Al2GaB2N5 (space group Cm) by r2SCAN+D3(BJ)-ATM -> mean atomic volume 9 Å³ per atom
Bi2OTe2 (space group Cmc21) by PET-OMat-S (machine-learned potential) -> mean atomic volume 30 Å³ per atom
α-magnesium chloride by PBEsol+D3 -> mean atomic volume 21 Å³ per atom [lab value: volume 21.88 Å³/atom (diffraction)]
L11 CuPt, +4.5% biaxial strain in the (11-20) plane by DFT-PBEsol -> mean atomic volume 14 Å³ per atom
gallium antimonide (space group Pa-3) by DFT-PBEsol -> mean atomic volume 26 Å³ per atom
MgHgSe2 (space group P4/mmm) by DFT-HSE06 -> mean atomic volume 22 Å³ per atom
strontium indium bismuth oxide (Sr2InBiO6) (space group C2/m) by DFT (LDA) -> mean atomic volume 14 Å³ per atom
thallium gallium disulfide (space group I4/mcm) by DFT-r2SCAN -> mean atomic volume 25 Å³ per atom
InVO4 (space group Cmcm) by PET-OMat-S (machine-learned potential) -> mean atomic volume 14 Å³ per atom [lab value: volume 13.53 Å³/atom (diffraction)]
Au2AsPO8 (space group C2) by vdW-DF2 (remark: doubtful: it relaxed to a cell whose proportions differ from the given one's by over 8%) -> mean atomic volume 16 Å³ per atom
ordered K0.4Li0.6I (space group C2/m) by DFT (LDA) -> mean atomic volume 31 Å³ per atom
calcium platinum nitride (CaPtN) (space group P4_2/mmc) by DFT-r2SCAN -> mean atomic volume 17 Å³ per atom
magnesium ruthenium oxide (MgRuO4) (space group Pnc2) by DFT-HSE06 (remark: doubtful: it relaxed to a cell whose proportions differ from the given one's by over 8%) -> mean atomic volume 11 Å³ per atom
zirconium aluminum silicide (ZrAl2Si) (space group I-4m2) by OFR2 -> mean atomic volume 16 Å³ per atom
Sn3Rh3Zr3Li2Na (space group Imm2), at 3 GPa by DFT-PBEsol -> mean atomic volume 16 Å³ per atom
Ta2NbRh9 intermetallic (space group P-3m1) by DFT-HSE06 -> mean atomic volume 14 Å³ per atom
SiC (space group Pnnm), at 3 GPa by DFT-r2SCAN -> mean atomic volume 11 Å³ per atom [lab value: SiC (24-layer polytype, R3m) at ambient pressure: volume 10.37 Å³/atom (diffraction)]
Er2LaNC2 (space group P-3m1) by DFT-HSE06 -> mean atomic volume 17 Å³ per atom
Tl3La3S3TeSe2 (space group Cm) by DFT-PBEsol -> mean atomic volume 30 Å³ per atom
Cu3BiTe4 (space group C2/m) by PET-OMAD-S (machine-learned potential) -> mean atomic volume 24 Å³ per atom
Li6S2Se (space group I4/mmm), -0.75% biaxial strain in the (001) plane by DFT-r2SCAN -> mean atomic volume 16 Å³ per atom
CrRh5 intermetallic (space group Cmmm) by PET-OMat-S (machine-learned potential) -> mean atomic volume 14 Å³ per atom
MgYAu2Ga2 intermetallic (space group P-3m1) by DFT-PBEsol -> mean atomic volume 19 Å³ per atom
V3GaO8 (space group Cm), -3.6% uniaxial strain along [010] by r2SCANh -> mean atomic volume 11 Å³ per atom